Formula; Space group; System; Method; Remark; Result; observed
rhombohedral BiAlO3; R3c; Al-site Te, 1/8 substitution; r2SCAN+rVV10; doubtful; computed maximum bandgap in the neighbourhood of the Fermi energy 0.786 eV; -
demicheleite-(Cl) (bismuth sulfide chloride); -; -; N12-SX; -; "computed maximum bandgap in the neighbourhood of the Fermi energy 2.712 eV; computed HOMO-LUMO energy gap ΔEHL 2.712 eV"; band gap 1.89 eV (SbSI type)
orthorhombic Fr2Pd3Te4; Fmmm; Fr-site Cs, 1/8 substitution; DFT-r2SCAN; -; "computed maximum bandgap in the neighbourhood of the Fermi energy 0.851 eV; computed HOMO-LUMO energy gap ΔEHL 0.851 eV"; -
Ba2In2O5; Pmm2; neutral Ba vacancy, 36-atom cell; DFT-HSE06; doubtful: the moment doesn't fit the electron count, so bands are partly filled on this k-mesh; "computed maximum bandgap in the neighbourhood of the Fermi energy 1.682 eV; computed HOMO-LUMO energy gap ΔEHL 0.000 eV; net spin magnetic moment per cell 1.5 μB; maximum atom-resolved spin moment 0.575 μB"; Ba2In2O5 (Ima2): optical gap 2.94 eV (at an unstated temperature, by diffuse reflectance spectroscopy, on a polycrystal)
tetragonal ordered Mg0.25Cd0.75Te; I-42m; -; DFT-HSE06; -; "computed maximum bandgap in the neighbourhood of the Fermi energy 1.984 eV; computed HOMO-LUMO energy gap ΔEHL 1.984 eV"; -
chalcopyrite CuBSe2; I-42d; Cu-site Ta, 1/8 substitution; vdW-DF2; -; "computed maximum bandgap in the neighbourhood of the Fermi energy 0.809 eV; computed HOMO-LUMO energy gap ΔEHL 0.249 eV"; -
zinc-blende beryllium sulphide; F-43m; S-site Bi, 1/27 substitution; DFT-PBEsol; doubtful: the moment doesn't fit the electron count, so bands are partly filled on this k-mesh; "computed maximum bandgap in the neighbourhood of the Fermi energy 1.325 eV; computed HOMO-LUMO energy gap ΔEHL 0.000 eV"; undoped BeS (F-43m): band gap 5.5 eV
rhombohedral LaFAt2; R3m; At-site Cl (site 1 of 2), 1/14 substitution; DD-r2SCANH; -; "computed maximum bandgap in the neighbourhood of the Fermi energy 3.869 eV; computed HOMO-LUMO energy gap ΔEHL 3.869 eV"; -
triclinic GaPOS3; P1; neutral Ga vacancy, cell size N_atoms = 36; DFT-HSE06; -; "computed maximum bandgap in the neighbourhood of the Fermi energy 1.503 eV; computed HOMO-LUMO energy gap ΔEHL 1.503 eV; net spin magnetic moment per cell 1 μB; maximum atom-resolved spin moment 0.348 μB"; -
trigonal VIn15Se16; P3m1; -; r2SCAN0; -; "computed maximum bandgap in the neighbourhood of the Fermi energy 2.010 eV; computed HOMO-LUMO energy gap ΔEHL 2.010 eV; maximum atom-resolved spin moment 2.086 μB"; -
monoclinic Sr3Cr2O8; C2; -; r2SCAN+rVV10; -; "computed maximum bandgap in the neighbourhood of the Fermi energy 2.217 eV; computed HOMO-LUMO energy gap ΔEHL 0.230 eV"; -
monoclinic Y2Sc4O9; Cm; O-site S (site 7 of 9), 3.7% S doping; HSE12s; -; "computed maximum bandgap in the neighbourhood of the Fermi energy 4.556 eV; computed HOMO-LUMO energy gap ΔEHL 4.556 eV"; -
tetragonal HgP2; P43212; -; DFT-r2SCAN; -; "computed maximum bandgap in the neighbourhood of the Fermi energy 1.357 eV; computed HOMO-LUMO energy gap ΔEHL 1.357 eV"; -
monoclinic CaMg2Al2N4; Cm; neutral Al vacancy (site 2 of 2), cell size N_atoms = 27; DFT (LDA); -; "computed maximum bandgap in the neighbourhood of the Fermi energy 2.036 eV; computed HOMO-LUMO energy gap ΔEHL 0.000 eV"; -
orthorhombic sodium tetrabromogallate; Pnma; Br-site Se (site 1 of 3), 1/16 substitution; DFT-PBEsol; -; "computed maximum bandgap in the neighbourhood of the Fermi energy 2.174 eV; computed HOMO-LUMO energy gap ΔEHL 0.256 eV"; -
orthorhombic ordered In0.875Ga0.125P0.5As0.5; Pmm2; As-site S (next to 4 In), 1/8 substitution; DFT-HSE06; -; "computed maximum bandgap in the neighbourhood of the Fermi energy 0.801 eV; computed HOMO-LUMO energy gap ΔEHL 0.000 eV"; -
trigonal ordered Zn0.5Cd0.5Te; P3m1; Te-site Sb (site 5 of 6), 1/18 substitution; DFT (LDA); -; "computed maximum bandgap in the neighbourhood of the Fermi energy 0.378 eV; computed HOMO-LUMO energy gap ΔEHL 0.000 eV"; -
monoclinic YInGeS4; P21; S-site Br (site 1 of 4), 1/16 substitution; DSH; -; "computed maximum bandgap in the neighbourhood of the Fermi energy 1.432 eV; computed HOMO-LUMO energy gap ΔEHL 1.432 eV; net spin magnetic moment per cell 1 μB; maximum atom-resolved spin moment 0.228 μB"; -
monoclinic ordered CdS0.25Se0.75; Pm; neutral Se-on-S antisite defect (site 1 of 2), cell size N_atoms = 32; HSE12; -; "computed maximum bandgap in the neighbourhood of the Fermi energy 1.919 eV; computed HOMO-LUMO energy gap ΔEHL 1.919 eV"; -
monoclinic Sc3InAl2N6; Pm; Sc-site Ca (site 2 of 3), 1/12 substitution; DFT-HSE06; -; "computed maximum bandgap in the neighbourhood of the Fermi energy 2.330 eV; computed HOMO-LUMO energy gap ΔEHL 0.000 eV"; -
monoclinic ordered HfSnS3.5Se0.5; Pm; neutral S vacancy (site 6 of 7), cell size N_atoms = 24; HSE06+D3(BJ); -; "computed maximum bandgap in the neighbourhood of the Fermi energy 0.793 eV; computed HOMO-LUMO energy gap ΔEHL 0.793 eV"; -
tetragonal ordered YOBr0.5I0.5; P4mm; Br-site Te, 1/4 substitution; HSE06+D3(BJ); -; "computed maximum bandgap in the neighbourhood of the Fermi energy 2.742 eV; computed HOMO-LUMO energy gap ΔEHL 0.809 eV; net spin magnetic moment per cell 1 μB"; -
rhombohedral Cd5ZnS3Se3; R3; -; DD-r2SCANH; -; "computed maximum bandgap in the neighbourhood of the Fermi energy 2.189 eV; computed HOMO-LUMO energy gap ΔEHL 2.189 eV"; -
monoclinic H4MnO2Br2; C2/m; Br-site Te, 1/8 substitution; DFT-HSE06; not the ground state; "computed maximum bandgap in the neighbourhood of the Fermi energy 2.391 eV; computed HOMO-LUMO energy gap ΔEHL 0.812 eV; net spin magnetic moment per cell 19 μB; maximum atom-resolved spin moment 4.582 μB"; -
HoOH; F-43m; -; ωB97X; -; "computed maximum bandgap in the neighbourhood of the Fermi energy 8.958 eV; computed HOMO-LUMO energy gap ΔEHL 8.958 eV; maximum atom-resolved spin moment 3.914 μB"; -
Mg2TiSiN4; Pmn21; -; DFT-HSE06; -; "computed maximum bandgap in the neighbourhood of the Fermi energy 4.060 eV; computed HOMO-LUMO energy gap ΔEHL 4.060 eV"; -
La4Ti3O12; R-3; Cd substituting for La (6-fold site), 1 in 8; DFT-HSE06; -; "computed maximum bandgap in the neighbourhood of the Fermi energy 4.381 eV; computed HOMO-LUMO energy gap ΔEHL 0.000 eV; net spin magnetic moment per cell 1 μB; maximum atom-resolved spin moment 0.089 μB"; La4Ti3O12 (R-3): optical gap 3.9 eV (at an unstated temperature, from a diffuse-reflectance Tauc plot, on a powder)
rhombohedral silicon dioxide; R-3; -; DFT-r2SCAN; -; "computed maximum bandgap in the neighbourhood of the Fermi energy 6.434 eV; computed HOMO-LUMO energy gap ΔEHL 6.434 eV"; SiO2 (amorphous): band gap 8.9 eV (approximate)
trigonal MgCd2S2Te; P3m1; -; DFT-HSE06; -; "computed maximum bandgap in the neighbourhood of the Fermi energy 1.025 eV; computed HOMO-LUMO energy gap ΔEHL 1.025 eV"; -
tetragonal magnesium germanium arsenide; I-42d; Ge-site Ag, 1/8 substitution; DFT-HSE06; -; "computed maximum bandgap in the neighbourhood of the Fermi energy 1.057 eV; computed HOMO-LUMO energy gap ΔEHL 0.000 eV"; -
Bi2Ge3O9; P63/m; -; DFT-r2SCAN; -; "computed maximum bandgap in the neighbourhood of the Fermi energy 3.712 eV; computed HOMO-LUMO energy gap ΔEHL 3.712 eV"; -
monoclinic ordered YSc0.5Ga0.5N2; C2/m; neutral Sc-on-Ga antisite defect, cell size N_atoms = 32; DFT-HSE06; -; "computed maximum bandgap in the neighbourhood of the Fermi energy 1.472 eV; computed HOMO-LUMO energy gap ΔEHL 1.472 eV"; -